First-principles data

rhombohedral Fe1 La2 Li1 O6 (#148), Rh replacing Fe, 1/4 substitution / HSE06 (remark: not the ground state) / substitutional energy: 2.08 eV
Ca2Ir3Si (R-3m), neutral H interstitial, 24-atom cell, from the pure elements / MACE-MPA-0 (machine-learned potential) / defect formation enthalpy ΔH_f: -0.16 eV
orthorhombic C1 Cr3 N1 (#63), (110) surface plane, 10.5 Å thick film / PBEsol / work function φ: 4.23 eV
tetragonal In1 Te1 Zr1 (#139), (100) surface plane, 8.0 Å thick film / r2SCAN / mean NN distance: 2.965 Å / slab thickness between the outermost nuclei: 8.400 Å / shortest interatomic distance: 2.875 Å
tetragonal Ag1 Ga2 La2 (#127) / MS-B86bl (remark: doubtful: it includes the strain energy of another functional's geometry) / ΔH_f: -0.52 eV atom⁻¹
B1 ZrN, (001) surface plane, 9.1 Å thick film / HSE06 / theoretical bandgap energy: 0.00 eV; vs experimental value: bulk ZrN (Fm-3m): band gap 0 eV (a metal, no gap)
trigonal Cd3 Mg3 S1 Te5 (#156), neutral Cd monovacancy (next to 4 Te), pure-element reservoirs, 48-atom supercell / vdW-DF-cx (remark: doubtful: it includes the strain energy of another functional's geometry) / defect formation enthalpy ΔH_f: 2.32 eV
Sr2SeBr2, S substituting for Br in a sheet, 1 in 14 / HSE03 (remark: doubtful: differences from other cells or methods may come from unequal k-meshes, smearings or other settings) / maximum local spin moment: 0.495 μB
Zn3Se2Te (P3m1) / TM / theoretical largest gap near E_F: 0.763 eV / theoretical energy gap between occupied and unoccupied states: 0.763 eV
monoclinic Co7 Ir1 Ni2 (#12), (100) surface plane, 12.5 Å thick film / r2SCAN / theoretical bandgap energy: 0.00 eV
Ge1 S1, 2D form / r2SCAN / a-axis lattice constant: 3.456 Å / z_max − z_min of the atomic positions: 1.339 Å
tetragonal Co1 Cu4 Ni3 (#115), Pt replacing Co, 1/4 substitution / LDA / density of electronic states g(E) within roughly 0.4 eV on either side of the Fermi level: 1.114 states/eV per atom / near-E_F spin polarization: -46.26 % / net spin magnetisation per cell: 8.927 μB / maximum local spin moment: 1.617 μB